Calculations on V_{Cr}^0 in Cu4CrSe4 in I-42m, No. 121 (36 atoms per supercell) with PBEsol yield a near-Fermi-level density of states (DOS, window half-width ≈ 0.4 eV) of 0.496 states/eV per atom, a degree of spin polarisation around EF of 48.24 %, a total spin magnetic moment of the cell of 3.867 Bohr magnetons and a highest spin moment of any atom of 1.904 Bohr magnetons.

With r2SCAN, we obtain for the (001) surface of TiCoNi2Si2 in P21/m (13.9 Å film) a near-Fermi-level density of states (DOS, window half-width ≈ 0.2 eV) of 0.636 states/eV per atom.

With LDA, we obtain for CrP2(100) surface in C2/m, No. 12 (7.1-Å-thick slab) a vacuum work function of 4.9 eV.

Calculations on MgCd2Hg2S5(100) surface in I-4m2, No. 119 (8.3-Å-thick slab) with PET-OMat-S (machine-learned potential) yield a surface formation energy of 0.3 J/m².

In the lab, undoped LaNbO4 (monoclinic fergusonite, C2/c) shows a band gap of 4.35 eV (powder, UV-vis diffuse reflectance). Calculations on Se substituting for O (site 2 of 2) in fergusonite LaNbO4 in C2/c (1 in 16) with evGW0@r²SCAN yield a theoretical largest energy gap near the Fermi level of 4.299 eV and a theoretical electronic gap between occupied and empty levels of 4.299 eV.

With HSE06, we obtain for Cs3TaO4(100) surface in I-42m, No. 121 (15.3-Å-thick slab) a surface formation energy of 0.3 J/m².

Calculations on Ge_{Cu}^0 in YCuMnGe2 in I-4m2, No. 119 (25 atoms per supercell) with r²SCAN+rVV10 yield a near-Fermi-level density of states (DOS, window half-width ≈ 0.4 eV) of 0.348 states/eV per atom, a degree of spin polarisation around EF of -26.20 %, a total spin magnetic moment of the cell of 17.51 Bohr magnetons and a highest spin moment of any atom of 3.579 Bohr magnetons.

Calculations on an atomically thin sheet of Sb2STe2 in R-3m, No. 166 (1 ML) with HSE06+D3 yield a theoretical smallest valence-to-conduction band gap at the same k-point of 1.346 eV and a harmonic mean of the directional hole effective masses of 0.243 m_0.

With HISS, we obtain for CdZn2Te3(010) surface in Imm2, No. 44 (19.7-Å-thick slab) a theoretical smallest valence-to-conduction band gap at the same k-point of 2.450 eV.

With r²SCAN+rVV10, we obtain for Cu_{Mg} (site 2 of 2) in Mg3CdZn2O6 in P-4m2, No. 115 (substituted fraction x = 1/12) a total spin magnetic moment of the cell of 1 Bohr magnetons and a highest spin moment of any atom of 0.678 Bohr magnetons.

Calculations on RuIrNi2Al4(11-20) surface in R-3m, No. 166 (4.1-Å-thick slab) with HSE06 yield a near-Fermi-level density of states (DOS, window half-width ≈ 0.2 eV) of 0.502 states/eV per atom.

Calculations on FeAl3 in P4_2/mnm, No. 136 with r²SCAN-L yield an onset of the high-absorption region (α ≥ 10/μm) of 1.010 eV, a R(589 nm) of 49.01 %, a real part of the complex refractive index at 589 nm of 4.844, an imaginary refractive index (589 nm) of 1.961, a real part of the complex refractive index at 193 nm of 1.023 and an imaginary refractive index (193 nm) of 2.670.

Calculations on HfZrCoNi(110) surface in Amm2, No. 38 (5.0-Å-thick slab) with r2SCAN yield a surface formation energy of 1.9 J/m².

With PET-OMat-S (machine-learned potential), we obtain for β-U2N3(0001) surface (17.0-Å-thick slab) a surface formation energy of 1.1 J/m².

Experiment gives CdS (wurtzite, zincblende) a density of 4.82 g/cm³ (300 K). With HSE06, we obtain for CdS in Pmmn, No. 59 a unit-cell parameter a of 4.199 Å, a unit-cell parameter b of 12.87 Å, a unit-cell parameter c of 6.195 Å, a crystal density of 4.299 g/cm³, an average nearest-neighbor distance of 2.533 Å and a shortest interatomic distance of 2.521 Å.

Calculations on Mg2NiS3O in Amm2, No. 38 with LDA yield a cell volume per atom of 15 A^3/atom.

With HSE06, we obtain for Au_{Pd} in PdNi3GeSi in P3m1, No. 156 (substituted fraction x = 1/6) a near-Fermi-level density of states (DOS, window half-width ≈ 0.4 eV) of 0.315 states/eV per atom.

With PBEsol, we obtain for TiPt2Al4 in R-3m, No. 166 a total magnetic moment per atom of 0.1 μ_B/atom.

With HSE06, we obtain for a neutral In vacancy (10-fold site) in In5Al in Fmmm (24-atom cell, In-rich) (remark: doubtful: it includes the strain energy of another functional's geometry) an energy of formation of 0.2 eV.

With SevenNet-0 (machine-learned potential), we obtain for Cr_{V} in a sheet of VPdTe4 (substituted fraction x = 1/6) a substitution energy E_sub of 0.5 eV.

Calculations on Sb_{S} (site 3 of 3) in Mg2Pb2S3Se in Pm, No. 6 (substituted fraction x = 1/12) with TM yield a substitution energy E_sub of 3.0 eV.

Calculations on ordered Sc0.75Ga0.25N(010) surface in C2/m, No. 12 (7.8-Å-thick slab) with r²SCAN+rVV10+SOC yield an E_vac − E_CBM of 2.8 eV.

Calculations on Ti2Bi(100) surface in I4/mmm, No. 139 (8.1-Å-thick slab) with r2SCAN yield a near-Fermi-level density of states (DOS, window half-width ≈ 0.2 eV) of 1.431 states/eV per atom.

Calculations on ScTiNi(10-10) surface in P-62m, No. 189 (3.6-Å-thick slab) with r2SCAN (remark: doubtful: it includes the strain energy of another functional's geometry) yield a surface formation energy of 1.9 J/m².

Calculations on a neutral O interstitial in Ga4Al3As7 in C2 (28-atom cell, from the pure elements) with LDA (remark: doubtful: it includes the strain energy of another functional's geometry) yield an energy of formation of -2.1 eV.

Calculations on Ga4Al2BP7 in R3m, No. 160 with DD-r²SCANH yield a theoretical largest energy gap near the Fermi level of 1.547 eV and a theoretical electronic gap between occupied and empty levels of 1.547 eV.

With optPBE-vdW, we obtain for V_{Si}^0 (next to 4 Ge) in Si4CGe3 in P-4m2, No. 115 (64 atoms per supercell) a near-Fermi-level density of states (DOS, window half-width ≈ 0.4 eV) of 0.107 states/eV per atom.

With LDA, we obtain for a neutral Al-on-Nb antisite in NbWAlC in P-3m1 (32-atom cell, from the pure elements) (remark: doubtful: it includes the strain energy of another functional's geometry) an energy of formation of 1.7 eV.

Calculations on PtSbAs(001) surface in P2_1/c, No. 14 (6.3-Å-thick slab) with r2SCAN yield a surface formation energy of 0.8 J/m².

Calculations on Ti_{Ta} in TaNb2VN4 in Pmm2, No. 25 (substituted fraction x = 1/4) with PET-MAD-S 1.6 (machine-learned potential) yield a substitution energy E_sub of -1.0 eV.

With HSE06, we obtain for Hg4Zn3Te7 in Cm, No. 8 a theoretical largest energy gap near the Fermi level of 0.498 eV and a theoretical electronic gap between occupied and empty levels of 0.498 eV.

With SCAN, we obtain for Y2AlGaO6 in P21/c (remark: doubtful: it includes the strain energy of another functional's geometry) a ΔE_mix vs. Pnma YGaO3 and Pnma YAlO3 of 4.512 meV per atom.